{"compound": "Al2O3", "space_group": "C2/m, monoclinic", "method": "GGA-PBEsol", "cell volume per atom [Å3/atom]": 9.1, "experiment": "Al2O3 (R-3c): volume = 8.47 Å³/atom (300 K, diffraction)"}
{"compound": "Cs2H2FCl3", "space_group": "Fmm2, orthorhombic", "method": "GGA-PBEsol", "cell volume per atom [Å3/atom]": 27.2}